Ga₂AlPAs₂ in Pm, #6, (001)-plane biaxial strain: -1%
functional: GGA-PBEsol
mh* (harmonic average over directions): 0.167 m0
E(ε) − E(0): 2.301 meV per atom
average in-plane normal stress (+ tensile, − compressive): -1.693 GPa

Al₄ZrC₄ in P3̄m1, #164, ε_[11̄00] = +2%, uniaxial
functional: PET-MAD-S 1.6 (machine-learned potential)
E(ε) − E(0): 4.370 meV per atom
uniaxial tensile stress (negative in compression): 5.908 GPa

BaInBO₃F₂ in P6̄2c, #190
functional: GGA-PBEsol
remark: without LO-TO splitting
maximum zone-center phonon frequency (no LO-TO splitting): 1264 cm^-1

face-centered cubic Mo
functional: r²SCAN
volume per atom: 15.9 Å3/atom
observed: Mo (Im-3m): volume 15.57 Å³/atom (diffraction)

Ti2CO2 in I-4m2, +3% uniaxial strain along [100]
functional: PET-MAD-S 1.6 (machine-learned potential)
volume per atom: 12.7 Å3/atom

CdMnSe₂ in Cm, #8, (010)-plane biaxial strain: +1.6%, cell clamped out of plane
functional: PET-OMat-S (machine-learned potential)
E(ε) − E(0): 4.402 meV per atom
average in-plane normal stress (+ tensile, − compressive): 1.544 GPa

rock-salt SrSe in Fm-3m
functional: GGA-PBE
volume per atom: 31.2 Å3/atom
observed: volume 30.23 Å³/atom (diffraction)

Sr₂SiCO₆ in R32, #155, (0001)-plane biaxial strain: +1%
functional: PET-OMat-S (machine-learned potential)
lowest zone-centre optic mode frequency (negative when imaginary): 78.72 cm^-1

Zr₂SSeTe₂ in P3m1, #156
functional: revPBE
DOS within ~0.2 eV of EF: 0.208 states/eV per atom

CoAg in P6̄m2, #187
functional: r²SCAN
magnetic moment: 0.88 μB/atom

Nb₂WMoS₈ in P6̄m2, #187, ε_[112̄0] = -0.5%, uniaxial
functional: GFN1-xTB (tight binding)
remark: doubtful: it relaxed to a cell whose proportions differ from the given one's by over 8%
DOS within ~0.4 eV of EF: 0.483 states/eV per atom
E(ε) − E(0): 0.128 meV per atom
uniaxial tensile stress (negative in compression): -0.654 GPa

rhombohedral LaAlO3 in R-3c, at 12 GPa
functional: MACE-MPA-0 (machine-learned potential)
volume per atom: 10.6 Å3/atom
observed: LaAlO3 (R-3c) at ambient pressure: volume 10.85 Å³/atom (diffraction)

wurtzite SiGe, (0001)-plane biaxial strain: +1.5%
functional: Tersoff (force field)
volume per atom: 21.8 Å3/atom

SnGeIn₂Te₅ in R3m, #160, with the lattice vectors of SnGeBi₂Te₅
functional: rSCAN
DOS within ~0.2 eV of EF: 0.315 states/eV per atom

WMoP₂Cl₂ in P6̄m2, #187
functional: PBE+D3(BJ)
remark: without LO-TO splitting
maximum zone-center phonon frequency (no LO-TO splitting): 339 cm^-1

RbPbI₃ in Cmcm, #63
functional: GGA-PBEsol
electron band mass: 0.40 m0